First-principles data

Ba4ZrN4 (#2) was studied in HSE06 hybrid DFT, where its calculated band gap equals 1.8 eV. Bi2WO6 (C2/m) was studied in an optimally tuned hybrid with spin-orbit coupling, where its calculated band gap equals 3.1 eV. Within HSE06 hybrid DFT, CaMgZnP2 (#156) is found to have a calculated band gap of 1.9 eV. benitoite-type KCaP3O9 was studied in HSE06 hybrid DFT, where its calculated band gap equals 7.0 eV. sodium metagallate (NaGaO2) (#166) was studied in r2SCAN+rVV10, where its calculated band gap equals 4.1 eV. Cu16HgZn7Si8S32 (#8) was studied in r2SCANh, where its calculated band gap equals 2.3 eV. Within DD-r2SCANH with spin-orbit coupling, orthorhombic CZSiS is found to have a calculated band gap of 3.0 eV. When it is measured, the optical gap is 3.25 eV (orthorhombic wurtz-stannite, optical band edge). Ba2NF (#166) was studied in HSE06 hybrid DFT, where its calculated band gap equals 1.9 eV. Tl2BeCl4 (#11) was studied in r2SCAN+rVV10, where its calculated band gap equals 4.0 eV. AsTeSe2 (P1) was studied in HSE06 hybrid DFT, where its calculated band gap equals 0.9 eV. Within GW (G0W0 from r2SCAN), CdSiAsP (#24) (start: r²SCAN) is found to have a calculated band gap of 2.0 eV. V3O5 (P2/c) was studied in r2SCAN+U+rVV10, where its calculated band gap equals 0.5 eV. Experimentally, it has an optical gap of 0.62 eV (monoclinic, low-temperature, below the 430 K transition, optical data). SrCaYBiO6 (#2) was studied in HSE06 hybrid DFT, where its calculated band gap equals 3.8 eV. Within HSE06 hybrid DFT, KYGeS4 (P21) is found to have a calculated band gap of 3.5 eV. Measurements on it find a band gap of 3.15 eV. Within HSE06 hybrid DFT, Ca3ZnV12O32 (C2/m) is found to have a calculated band gap of 2.5 eV. Within an optimally tuned hybrid with spin-orbit coupling, BaMg2O3 (#164) is found to have a calculated band gap of 3.8 eV. Rb2PbO3 (#36) was studied in HSE06 hybrid DFT, where its calculated band gap equals 2.8 eV. Within vdW-DF-cx, Sb4O(NO3)(PO4)3 (Cm) is found to have a calculated band gap of 2.6 eV. hexagonal antiperovskite Ba3SbN (#194) was studied in DD-r2SCANH with spin-orbit coupling, where its calculated band gap equals 1.5 eV. Within HSE06 hybrid DFT, CoPS (P213) is found to have a calculated band gap of 2.1 eV. Measurements on CoPS (pyrite-type derivative, tetragonal) find a band gap of 0.4 eV (298 K). YNbN2 (P63/mmc) was studied in HSE06 hybrid DFT, where its calculated band gap equals 0.3 eV. Within r2SCAN meta-GGA, Lu4MnS7 (#12) is found to have a calculated band gap of 0.9 eV. Within r2SCANh, Sn24Ge7O37(CO3) (#1) (no spin) is found to have a calculated band gap of 2.6 eV. Within r2SCAN+rVV10, Sr2CdAs2 (#36) is found to have a calculated band gap of 1.0 eV. MgZn3O4 (Cm) was studied in r2SCANh, where its calculated band gap equals 2.7 eV. Experiment gives MgZn3O4 (alloy, P63mc) a band gap of 3.83 eV (film, optical absorption). SrLa3MgAlO8 (#38) was studied in HSE06 hybrid DFT, where its calculated band gap equals 4.2 eV. SrBi2Te4 (#166) was studied in r2SCAN+rVV10, where its calculated band gap equals 0.9 eV. Within r2SCAN meta-GGA, Tb2Ta3Si4 (#14) (remark: 4f levels left out) is found to have a calculated band gap of 0.0 eV. Within r2SCAN+rVV10, Cu2HfSe3 (#12) is found to have a calculated band gap of 0.7 eV. Within r2SCANh, SrZn15Si8O32 (#1) is found to have a calculated band gap of 4.4 eV. Within HSE06 hybrid DFT, LiTaN2 (R-3m) is found to have a calculated band gap of 2.1 eV. defect chalcopyrite CdAl2Te4 was studied in DD-RSH-CAM with spin-orbit coupling, where its calculated band gap equals 2.6 eV.